We ran rev-vdW-DF2 on ordered WSe$_{0.5}$Te$_{1.5}$ (space group Imm2) (remark: doubtful) and found that its electron effective mass is 0.46 m_e. When Ag5SbS4 (space group Cmc21) (-2% biaxial strain in the (010) plane) is calculated with GGA-PBEsol, the E$_{strain}$ is 1.408 meV/atom and the mean in-plane stress σ$_{∥}$ (positive = tensile) is -0.529 GPa. When InCu$_{7}$O$_{4}$ (space group P2/m) (+3% (100) biaxial strain, out-of-plane dimension fixed) is calculated with PBE+U, the hole effective mass (harmonic mean over directions) is 1.016 m_e. We ran DFT-LDA on zinc-blende GaP (space group F-43m) (remark: without LO-TO splitting) and found that its highest optical phonon frequency at Γ is 366 cm⁻¹. Experiment gives GaP (F-43m) a highest zone-centre phonon of 367 cm⁻¹ (zinc blende, Raman spectroscopy).